Computed values

## B4 magnesium monoxide, (10$\bar{1}$0) facet, thickness t = 14.3 Å
DFT (PBEsol) results
calculated E$_{g}$^dir: 3.022 eV
experimental value: bulk MgO (Fm-3m): band gap = 7.8 eV (direct)

## paraguanajuatite (dibismuth triselenide), sheet, 1-layer-thick film
r2SCAN+D3(BJ) results
calculated E$_{g}$^dir: 1.570 eV
experimental value: Bi2Se3 (tetradymite-type layered, R-3m): optical gap = 0.52 eV (few layers, film, 6 layers, optical absorption)

## KNaTe in Pnma
HSE06@PBE results
calculated E$_{g}$^dir: 2.764 eV

## Ge$_{2}$Sc$_{2}$SeTe$_{4}$ in Cm
r2SCAN meta-GGA results
calculated E$_{g}$^dir: 1.175 eV

## NaCl-type strontium monotelluride, (110) facet, thickness t = 11.9 Å
RPBE results
calculated E$_{g}$^dir: 1.532 eV
experimental value: bulk SrTe (Fm-3m): smallest direct gap = 3.6 eV (optical spectroscopy)

## GaAlS$_{3}$ in C2/m, (001) facet, thickness t = 13.8 Å
DFT-LDA results
calculated E$_{g}$^dir: 1.389 eV

## Sn$_{2}$SiGe$_{3}$ in P3m1, (11$\bar{2}$0) facet, H-passivated thin film, t = 4.2 Å
DFT (PBEsol) results
calculated E$_{g}$^dir: 1.956 eV

## ScInN2 in P4/mmm
HSE06 hybrid DFT results
calculated E$_{g}$^dir: 2.076 eV

## lithium gallium disulfide in I$\bar{4}$2d
HSE06@PBE results
calculated E$_{g}$^dir: 3.843 eV
experimental value: LiGaS2 (orthorhombic Pna21): band gap = 4.15 eV (single crystal, optical absorption)

## boron nitride in P$\bar{6}$m2, sheet, 2-layer slab
HSE06 hybrid DFT results
calculated E$_{g}$^dir: 5.926 eV
experimental value: BN (hexagonal (layered), P63/mmc): smallest direct gap = 6.42 eV (film, 300 K, photocurrent excitation spectroscopy)

## HfS2 in I-42d
r2SCAN meta-GGA results
calculated E$_{g}$^dir: 2.912 eV

## ZnTiAs2S8 in C2
HSE06 hybrid DFT results
calculated E$_{g}$^dir: 1.273 eV

## beta-carborundum, (110) facet, H-passivated thin film, t = 4.6 Å
DFT (PBE) results
calculated E$_{g}$^dir: 3.012 eV
experimental value: bulk SiC (3C, F-43m): smallest direct gap = 5.8 eV (X5v-X1c critical point transition, assigned with band calculation, reflectivity)

## LiNbO2 in P63/mmc, (11-20) surface, 5.7 Å film
HSE06 hybrid DFT results
calculated E$_{g}$^dir: 0.669 eV

## hexagonal CsMgCl3 in P63/mmc, (11-20) surface, 14.9 Å film
DFT (PBE) results
calculated E$_{g}$^dir: 4.701 eV
experimental value: bulk CsMgCl3 (P63/mmc): band gap = 8.5 eV

## KBiS2 in R-3m, (11-20) surface, 8.2 Å film
DFT-LDA results
calculated E$_{g}$^dir: 1.992 eV
experimental value: bulk KBiS2 (alloy, Fm-3m): band gap = 1.23 eV (diffuse reflectance)

## SrBaH$_{4}$ in P4/mmm, (101) facet, thickness t = 14.1 Å
HSEsol results
calculated E$_{g}$^dir: 2.174 eV

## Mg$_{3}$CdO$_{4}$ in C2/m
DFT (PBE) results
calculated E$_{g}$^dir: 2.584 eV

## Ga$_{6}$TeSe$_{3}$S$_{2}$ in Cm
HSE06@PBE results
calculated E$_{g}$^dir: 1.598 eV

## zinc-blende ZnSe, (110) facet, thickness t = 12.0 Å
HSE06@PBE results
calculated E$_{g}$^dir: 2.743 eV
experimental value: bulk ZnSe (F-43m): band gap = 2.67 eV (300 K, direct)

## As$_{2}$Si$_{3}$O$_{9}$ in P6$_{3}$/m, sheet, 1-layer-thick film
HSE06 hybrid DFT results
calculated E$_{g}$^dir: 6.791 eV

## LaSH in P4/nmm, (100) facet, thickness t = 16.3 Å
HSE06@PBE results
calculated E$_{g}$^dir: 1.423 eV

## SnZnSe$_{2}$ in R3m, sheet, 1-layer-thick film
HSE03 results
calculated E$_{g}$^dir: 1.893 eV

## ordered In₀.₂₅Ga₀.₂₅Al₀.₅Sb in R3m, (112̄0) face, 11.0 Å film
DFT (PBE) results
calculated E$_{g}$^dir: 0.723 eV